We ran r2SCAN on Cu2LaB2C (I4/mmm, tetragonal) and found that its cell volume per atom is 13 Å^3/atom.

When La3Re2N6 (I4/mmm) is calculated with r2SCAN, the elastic shear modulus is 103.1 GPa and the Young's modulus (Y) is 265 GPa.

When Cu2BaS2 (P-3m1, trigonal) is calculated with r2SCAN, the E_form is -1.0 eV per atom.

We ran r2SCAN+U on RuNiLaSrO6 (R3, rhombohedral) and found that its mass per unit volume is 6.60 g/cm3 and its decomposition energy ΔE_d (compound minus competing phases) is -25 meV/atom.

We ran r2SCAN+U on PdNiCs2F8 (P4/mmm, tetragonal) and found that its cell volume per atom is 17 Å^3/atom.

When Li2FeSbO6 (R3) is calculated with PBE, the max. atomic moment is 2.07 μ_B, the spontaneous magnetization is 0.00 T and the energy gain of the FM state over the most stable alternative spin configuration is -8 meV per magnetic atom.

When MgCaF4 (I4_1/a, tetragonal) is calculated with r2SCAN, the calculated VBM–CBM gap is 7.9 eV.

When BaRb2P2O7 (R-3m, rhombohedral) is calculated with HSE06, the calculated smallest direct gap is 5.76 eV, the mass per unit volume is 3.45 g/cm3 and the decomposition energy ΔE_d (compound minus competing phases) is 33 meV/atom.

When LaBaS2Cl (Pnma, orthorhombic) is calculated with r2SCAN+rVV10, the calculated VBM–CBM gap is 2.2 eV.

When Fe4Li5As4 (P4mm, tetragonal) is calculated with r2SCAN, the mass per unit volume is 4.60 g/cm3 and the atomisation energy per atom is 3.33 eV per atom.

When La2BrCl2 (C2/m, monoclinic) is calculated with r2SCAN+rVV10, the E_form is -2.1 eV per atom.

When HfCdCs2O4 (P2/m, monoclinic) is calculated with HSE06, the calculated VBM–CBM gap is 3.3 eV.

When Ba2Cu2Te2Se (R-3m) is calculated with PBE, the mass per unit volume is 5.78 g/cm3, the decomposition energy ΔE_d (compound minus competing phases) is 69 meV/atom and the atomisation energy per atom is 3.67 eV per atom.

We ran r2SCAN on CaNa2O2 (Pnma, orthorhombic) and found that its total magnetic moment per atom is 0.0 μB per atom.

We ran r2SCAN on MnSr2TeO6 (Fm-3m, cubic) and found that its mass per unit volume is 5.81 g/cm3, its decomposition energy ΔE_d (compound minus competing phases) is 54 meV/atom and its atomisation energy per atom is 4.93 eV per atom.

When VTiS2 (P6_3/mmc, hexagonal) is calculated with r2SCAN, the cell volume per atom is 15 Å^3/atom.

When SrPt2Cd (Cmcm) is calculated with PBE, the E_form is -0.5 eV per atom.

In experiments on SiO2 (phase not stated), the density is 2.66 g/cm³ (specific gravity). In experiments on SiO2 (quartz, P3121), the cohesive energy is 6.45 eV per atom (298 K). We ran r2SCAN on SiO2 (silicon dioxide) (P-42_1m, tetragonal) and found that its mass per unit volume is 1.71 g/cm3, its decomposition energy ΔE_d (compound minus competing phases) is 35 meV/atom and its atomisation energy per atom is 6.44 eV per atom.

We ran r2SCAN on Sb2Se3 (antimony(III) selenide) (I-43d, cubic) and found that its total magnetic moment per atom is 0.0 μB per atom.

In the lab, RbNiF3 (6H, P63/mmc) shows a density of 4.742 g/cm³ (single crystal, X-ray density, X-ray diffraction). When cubic rubidium nickel fluoride (Pm-3m, cubic) is calculated with r2SCAN, the mass per unit volume is 4.95 g/cm3, the decomposition energy ΔE_d (compound minus competing phases) is -19 meV/atom and the atomisation energy per atom is 4.22 eV per atom.

When CoMn2O6H (P2_1, monoclinic) is calculated with r2SCAN+rVV10, the mass per unit volume is 5.43 g/cm3, the decomposition energy ΔE_d (compound minus competing phases) is 22 meV/atom and the atomisation energy per atom is 4.87 eV per atom.

We ran r2SCAN on CrLaTeO6 (P-31c, trigonal) and found that its mass per unit volume is 5.71 g/cm3, its decomposition energy ΔE_d (compound minus competing phases) is -32 meV/atom and its atomisation energy per atom is 5.32 eV per atom.

Experimentally, FeBaO3 (R3m) has a volume of 13.08 Å³/atom (293 K, diffraction). We ran r2SCAN+U on FeBaO3 (P6_3mc, hexagonal) and found that its cell volume per atom is 13 Å^3/atom.

When Ag6Cs12F19 (P-1, triclinic) is calculated with r2SCAN (remark: the magnetic order is undecided), the max. atomic moment is 0.49 μ_B, the spontaneous magnetization is 0.01 T and the energy gain of the FM state over the most stable alternative spin configuration is 0.0 meV per magnetic atom.